PBE run on orthorhombic titanium nickel silicide (Ti3NiSi8) (space group Cmmm) finished: density of states within about 0.4 eV of the Fermi level = 0.463 states/eV per atom
PBEsol run on tiemannite (HgSe), biaxially strained by +2.4% in the (001) plane finished: volume = 29.3 Å³ per atom [expt.: unstrained HgSe (F-43m): volume 28.15 Å³/atom (diffraction)]
PET-OMat-S (machine-learned potential) run on NiCuAl2 (space group P4/mmm) finished: volume = 12.6 Å³ per atom
PET-MAD-S 1.6 (machine-learned potential) run on orthorhombic SnSiO4 (space group Cmmm), biaxially strained by +1.5% in the (010) plane finished: energy relative to the unstrained cell = 10.24 meV/atom, mean in-plane stress, positive in tension = 10.77 GPa